We ran r2SCAN+D3 on perovskite KCuF3 in I4/mcm (remark: without LO-TO splitting) and found that its highest phonon wavenumber at q = 0 (without LO–TO splitting) is 501 cm^-1. We ran HSE06 on trigonal Li2ZrF6 (remark: without LO-TO splitting) and found that its highest phonon wavenumber at q = 0 (without LO–TO splitting) is 580 cm^-1. In the lab, Ca(OH)2 (P-3m1) shows a highest zone-centre phonon of 3645 cm⁻¹ (brucite type, powder, infrared spectroscopy). We ran PBE0 on Ca(OH)2 in P-3m1 (remark: without LO-TO splitting) and found that its highest phonon wavenumber at q = 0 (without LO–TO splitting) is 3874 cm^-1. When 1T-ZrSe2 is calculated with r2SCAN+D3 (remark: without LO-TO splitting), the highest phonon wavenumber at q = 0 (without LO–TO splitting) is 252 cm^-1.